First-principles data

We ran DFT (r2SCAN) on Y₂Mo₃O₁₂ in C2/c, No. 15 and found that its modulus of rigidity (G) is 34 GPa and its Young's modulus (Y) is 90 GPa. In the lab, MgPdF6 (R-3) shows a volume of 12.06 Å³/atom (diffraction). We ran DFT (r2SCAN) on MgPdF₆ in P312, No. 149 and found that its atomic volume is 11 Å3/atom. We ran Boltzmann equation in PET-MAD, on a structure that the potential relaxed and DFT didn't on CaSc₂S₄ in P2/m, No. 10 (temperature: 300, grain: 20) and found that its coherence fraction κC/κL at 300 K (MLIP, BTE) is 2.67 %, its Γ_4ph/Γ_total of heat-carrying modes (300 K, BTE, ML potential) is 5.6 %, its phonon mean free path at 50% cumulative lattice thermal conductivity at 300 K (BTE, machine-learning potential) is 19.1 nm, its lattice contribution to the a-axis thermal conductivity at 300 K (MLFF + BTE) is 7.30 W/(m·K), its κph,b (300 K, MLIP + BTE) is 8.63 W/(m·K) and its c-axis κ_lat at 300 K from Boltzmann transport with a machine-learned force field is 4.81 W/(m·K). We ran DFT (r2SCAN) on BeZrO₃ in R3̄c, No. 167 and found that its compression modulus is 212 GPa. We ran DFT (r2SCAN) on TmRu₂ in P6₃/mmc, No. 194 (nonmagnetic calculation) and found that its heat of formation is -0.4 eV per atom. When Cu₂ZnGe₅P₈ in C2, No. 5 is calculated with r²SCAN+rVV10, the modulus of rigidity (G) is 58 GPa and the Young's modulus (Y) is 144 GPa. When SrPbDyTaO₆ in P2₁/c, No. 14 is calculated with DFT (r2SCAN) (remark: 4f levels left out), the calculated band-gap energy is 4.0 eV. We ran r²SCAN+D4 on Ge2SeS in Pmc21 and found that its κ_lat along the a axis at 300 K from the phonon Boltzmann equation in r2SCAN is 9.67 W/(m·K), its lattice thermal cond. κ_latt ∥ b (T = 300 K, r2SCAN, Boltzmann eq.) is 3.47 W/(m·K), its phonon thermal conductivity along the c axis at 300 K from r2SCAN Boltzmann transport calculations is 1.62 W/(m·K), its 4-phonon to total scattering rate ratio for heat-carrying modes (phonon BTE, r2SCAN, 300 K) is 11.0 %, its phonon MFP at 50% of cumulative κL at 300 K from the Boltzmann transport equation with r2SCAN is 29.5 nm and its κL (avg., isotopically pure, 300 K, r2SCAN-BTE) is 5.15 W/(m·K). When RhPtAl2 in Fm-3m (wavelength: 633, thickness: 10) is calculated with PBEsol, for the best-conducting or the mean polarisation (remark: above a zero of ε1 at 2.20 eV that is too damped to count), the Epl of the lowest plasmon mode (best-conducting or average polarization) is 18.95 eV. We ran Boltzmann equation in r²SCAN on cubic K2SiF6 in Fm-3m (temperature: 300) and found that its mean relative spectral width of the phonon modes at 300 K from Boltzmann transport theory at the r²SCAN level is 19.80 %. We ran DFT (r2SCAN) on ZrNb₁₃N in P4/nmm, No. 129 and found that its atomic volume is 17 Å3/atom. We ran Boltzmann transport with scattering in proportion to the density of states (r²SCAN's bands fitted to HSE06's, with spin-orbit coupling) on In₅Ga₂N₇ in P3₁, No. 144 (temperature: 600, bands: hse06, doping: 19) and found that its n-type Seebeck coefficient S (10¹⁹ cm⁻³, 600 K, DOS-proportional scattering) is -70 uV/K and its thermopower at 600 K for 10¹⁹ cm⁻³ hole doping with a scattering rate proportional to the density of states is 456 uV/K.